Task: estimate the rVV10 result for trigonal Ga3 Ge3 S2 Sb3 Se1 (#157) (-1% uniaxial strain along [11-20]) (remark: without LO-TO splitting).
Answer: maximum zone-center phonon frequency (no LO-TO splitting) 270 cm⁻¹

Q: What does hybrid DFT (HSE06) give for tetragonal intermetallic ScNb$_2$Zn (#123)?
A: The ΔH$_f$ is 0.03 eV atom⁻¹.

Q: What does DFT (PBEsol) give for trigonal InGaAl4As6 (indium gallium aluminum arsenide) (P3m1, No. 156)?
A: The elastic tensor component C$_{13}$ is 34.24 GPa, the elastic tensor component C$_{33}$ is 142.2 GPa, the elastic tensor component C$_{44}$ is 29.07 GPa, the isotropic Poisson ratio (VRH) is 0.276, the Vickers hardness (empirical model) is 5.435 GPa and the speed of sound (longitudinal, polycrystalline) is 5.175 km s⁻¹.

Task: estimate the PET-OMAD-S+D3(BJ) (machine-learned potential) result for triclinic Ag2 B1 Ga1 Se1 Te3 (#1).
Answer: ΔH$_f$ 0.01 eV atom⁻¹

Q: What does MACE-MPA-0 (machine-learned potential) give for orthorhombic C1 Mg1 Sc1 Sn1 Ti1 (#47) (+2.25% uniaxial strain along [010], other dimensions held)?
A: The minimum optical phonon frequency ω$_{min}$ at the Γ point (imaginary modes negative) is 98.49 cm⁻¹.

Task: estimate the PET-OMat-S (machine-learned potential) result for orthorhombic intermetallic CoPd$_5$ (#65).
Answer: bulk elastic modulus 155 GPa

Q: What does DFT (r2SCAN) give for trigonal cesium potassium zinc phosphide (CsKZn$_2$P$_2$) (#164)?
A: The mass density is 3.846 g cm⁻³, the mean NN distance is 2.772 Å, the lattice parameter along the a axis is 4.078 Å, the unit cell dimension c is 10.93 Å and the average distance from the K site to its 12 nearest neighbors is 3.462 Å.

Q: What does DFT (LDA) give for orthorhombic carbon diselenide (#64) (at 6 GPa)?
A: The volume per atom is 18.7 A^3/atom.

Q: What does DFT (r2SCAN) give for tetragonal Ga2 Mg1 N4 Si1 (#121) (+3% biaxial strain in the (001) plane)?
A: The strain perpendicular to the (001) plane is -3.991 %.

Experiment gives ZrSiO4 (I41/amd) a volume of 10.86 Å³/atom (diffraction).
Q: What does PET-MAD-S 1.6+D3(BJ) (machine-learned potential) give for tetragonal zirconium orthosilicate (#125)?
A: The volume per atom is 9.7 A^3/atom.

Task: estimate the TM result for trigonal Cd5 Hg1 Se2 Te4 (#156).
Answer: theoretical energy band gap 0.27 eV

Q: What does hybrid DFT (HSE06) give for trigonal cesium zinc bismuth fluoride (CsZnBiF$_6$) (#149)?
A: The theoretical direct band gap is 6.176 eV.